Calculated properties

crystal; symmetry; functional; remark; net magnetic moment μ [μB/atom]; expt.
monoclinic Ta2Zn2LiF15; P2/c; r²SCAN; -; 0.0; -
AgPdIn2Te4; I-42m; r2SCAN+rVV10; -; 0.0; -
rhombohedral GaBiO3; R-3; HSE06+D3; -; 0.0; -
orthorhombic Cu2AgPS4; Pmn21; r²SCAN; -; 0.0; -
B19 AuTi; Pmma; r²SCAN; -; 0.0; -
tetragonal Be10MgC4N2; P-4m2; r²SCAN; -; 0.0; -
tetragonal AlPd2O6; P42/mnm; r²SCAN; -; 0.1; -
L21 AlMnCu2; -; PBEsol; -; 0.9; saturation moment per atom = 0.9 μB (single crystal, 4 K, vibrating sample magnetometer)
triclinic Sb3AsI12Br8Cl24; P1; rev-vdW-DF2; -; 0.0; -
beta-SnSe; -; vdW-DF3-opt2; -; 0.0; -
RbNa2Ba2H4Br2F; I4/mmm; r²SCAN; -; 0.0; -
rhombohedral Sr6C32F7; R3; r²SCAN; -; 0.0; -
(NH4)3Ti4O6F7; C2; r2SCAN+rVV10; -; 0.0; -
Li4Mg2GeSi3Te4S8; P1; r²SCAN; -; 0.0; -
orthorhombic Ag3As; Pmmn; r²SCAN; -; 0.0; -
orthorhombic Au2IrBa2; Cmcm; r²SCAN; -; 0.0; -
hexagonal Ni9Ca2B; P6/mmm; r²SCAN; the magnetic order is undecided; 0.3; -
monoclinic AlZn3CuPt10Ni5; Pm; r²SCAN; -; 0.3; -
triclinic MgP4O11; P-1; r2SCAN+rVV10; -; 0.0; -
rhombohedral Ti7N6; R-3; r²SCAN; -; 0.0; -
beta-Li3PO4; Pmn21; r²SCAN; -; 0.0; -
monoclinic Sc9K2CsTe12; C2/m; r2SCAN+rVV10; -; 0.0; -
BeSi2C3; P63/mmc; r²SCAN; -; 0.0; -
monoclinic Ru4Hg3SrO12; C2/m; r²SCAN; -; 0.0; -